Calculated properties

Calculations on ThSi2-type BaGe2 (I41/amd) with r2SCAN+D4 yield an enthalpy of formation of -0.58 eV atom⁻¹. With DFT (PBE), we obtain for thiospinel CuRh2S4 a longitudinal velocity of sound of 5.29 km s⁻¹, a shear wave velocity of 2.48 km s⁻¹ and a TD of 322 K. With HSEsol, we obtain for B2 TlCl a rigidity modulus μ of the isotropic aggregate of 11.5 GPa, a tensile modulus (isotropic) of 30.5 GPa, an isotropic Poisson ratio ν of 0.327, a stiffness matrix element C11 of 48.0 GPa, a stiffness matrix element C12 of 20.1 GPa and a stiffness matrix element C13 of 20.1 GPa. Measurements on TlCl (Pm-3m) find a shear modulus of 9.3 GPa, a Young's modulus of 25 GPa, a Poisson's ratio of 0.33 (CsCl type, 300 K, Hill average from single-crystal constants, ultrasonic pulse), a C11 of 40.1 GPa (single crystal) and a C12 of 15.3 GPa (single crystal). With AM05, we obtain for cubic perovskite KMnF3 (Pm-3m) (remark: in its own antiferromagnetic order) a magnetic moment per atom of 0.00 μB/atom. Calculations on corundum-type Ti2O3 (R-3c, no. 167) with RPBE yield an enthalpy of formation of -2.69 eV atom⁻¹. As measured, it has a formation enthalpy of -3.153 eV/atom (298 K, Kubaschewski thermochemical tables). With DFT-LDA, we obtain for cubic Sc2O3 (Ia-3) an enthalpy of formation of -3.93 eV atom⁻¹. As measured, it has a formation enthalpy of -1908.3 kJ/mol (cubic, 298 K). With hybrid DFT (HSE06), we obtain for NaBH4 (P42/nmc) a rigidity modulus μ of the isotropic aggregate of 10.3 GPa, a tensile modulus (isotropic) of 26.4 GPa and an isotropic Poisson ratio ν of 0.281. With r2SCAN+rVV10, we obtain for beryllonite (NaBePO4) (P2_1/c, no. 14) an atomization energy per atom of 5.56 eV atom⁻¹. With vdW-DF2, we obtain for tetragonal WB a V/N of 11.0 Å³/atom. Measurements on it find a volume of 10.27 Å³/atom (diffraction). Calculations on ThS (Fm-3m, no. 225) with DFT (PBEsol) yield a length of lattice vector a of 5.654 Å. Experimentally, it has a = 5.68 Å (rock-salt). Calculations on CsTmZnTe3 (Cmcm, no. 63) with HSEsol yield an enthalpy of formation of -1.27 eV atom⁻¹. With BLYP, we obtain for wolframite-type MgWO4 (P2/c, no. 13) a stiffness matrix element C33 of 260 GPa, a stiffness matrix element C44 of 58.5 GPa and a stiffness matrix element C66 of 25.1 GPa. With DFT (PBE), we obtain for CsCl-type RuAl a V/N of 13.6 Å³/atom. Experiment gives it a volume of 13.39 Å³/atom (diffraction). Calculations on orthorhombic OsB2 (Pmmn, no. 59) with vdW-DF2 yield an enthalpy of formation of -0.09 eV atom⁻¹. With QSGW, we obtain for tetragonal BiOBr (P4/nmm) (on the r2SCAN+rVV10 structure) a theoretical Eg^dir of 4.41 eV. In experiments on it, the smallest direct gap is 3.0 eV (293 K, optical absorption). With revPBE+D3, we obtain for wulfenite (PbMoO4) (I4_1/a, no. 88) (remark: D3 may have made this false) a B0 of 47 GPa. In experiments on it, the bulk modulus is 64 GPa (scheelite type, 298 K, K' fixed at 4). With r2SCAN0, we obtain for ThSi2-type USi2 a U spin moment of 2.46 μ_B. With revPBE, we obtain for half-Heusler ErPdSb a stiffness matrix element C33 of 134 GPa, a stiffness matrix element C44 of 46.8 GPa and a stiffness matrix element C66 of 46.8 GPa. With r2SCAN+U, we obtain for BaMnF4 (Cmc2_1, no. 36) a Mn spin moment of 4.20 μ_B. As measured, it has an ordered moment of 4.8 μB (for Mn, neutron diffraction). Calculations on spinel Yb2CdS4 with rev-vdW-DF2 yield a length of lattice vector a of 11.115 Å. Experiment gives it a = 11.068 Å (spinel). Calculations on celestine (SrSO4) (Pnma, no. 62) with rev-vdW-DF2 yield an enthalpy of formation of -2.34 eV atom⁻¹. As measured, it has a formation enthalpy of -1444.7 kJ/mol (298 K). With PBE0, we obtain for rock-salt ScN (Fm-3m) a theoretical Eg^dir of 2.65 eV. Experimentally, it has a smallest direct gap of 2.1 eV (rock-salt). Calculations on CrP4 (C2/c, no. 15) with r2SCAN+D4 yield a theoretical Eg^dir of 0.34 eV. Calculations on hexagonal PtPb with DFT-LDA yield a length of lattice vector a of 4.257 Å and a cell parameter along the c axis of 5.440 Å. In experiments on it, a = 4.25, c = 5.46 Å (NiAs type (B8)). With CAM-B3LYP, we obtain for h-YMnO3 (P6_3cm, no. 185) (after r2SCAN+U structural relaxation) a theoretical Eg of 5.88 eV. Experimentally, it has an optical gap of 1.28 eV (hexagonal, single crystal, 298 K, absorption edge). With hybrid DFT (HSE06), we obtain for NaCl-type YSb a V/N of 29.7 Å³/atom. As measured, YSb (Fm-3m) has a volume of 29.28 Å³/atom (diffraction). With r2SCAN+D3, we obtain for B2 LuIr (Pm-3m) an enthalpy of formation of -1.02 eV atom⁻¹. Experimentally, LuIr (Pm-3m) has a formation enthalpy of -171 kJ/mol, or -0.886 eV/atom (298 K, high temperature calorimetry). With rev-vdW-DF2, we obtain for fcc Rh a longitudinal velocity of sound of 6.28 km s⁻¹, a shear wave velocity of 3.60 km s⁻¹ and a TD of 494 K. Experiment gives it a longitudinal speed of sound of 6190 m/s, a transverse speed of sound of 3.64 km/s (polycrystal) and a Debye temperature of 500 K (calorimetric, low-temperature heat capacity). Calculations on Heusler Co2TiAl (Fm-3m) with PBE0 yield a Co spin moment of 1.55 μ_B. When Co2TiAl (Fm-3m) is measured, the ordered moment is 0.35 μB (for Co). Calculations on hexagonal YAlO3 with BLYP yield a length of lattice vector a of 3.506 Å and a cell parameter along the c axis of 11.541 Å. In experiments on it, a = 3.678, c = 10.52 Å (hexagonal). Calculations on LiZnN (F-43m) (on the r2SCAN structure) with r2SCAN with independent particles and HSE06's gap, where absorption reaches 1 per μm yield a theoretical optical gap E_opt of 1.91 eV. In experiments on LiZnN (F-43m), the band gap is 1.91 eV (at an unstated temperature). With DFT (PBEsol), we obtain for orthorhombic PdS2 (Pbca) an enthalpy of formation of -0.34 eV atom⁻¹. In experiments on it, the formation enthalpy is -81.2 kJ/mol (298 K).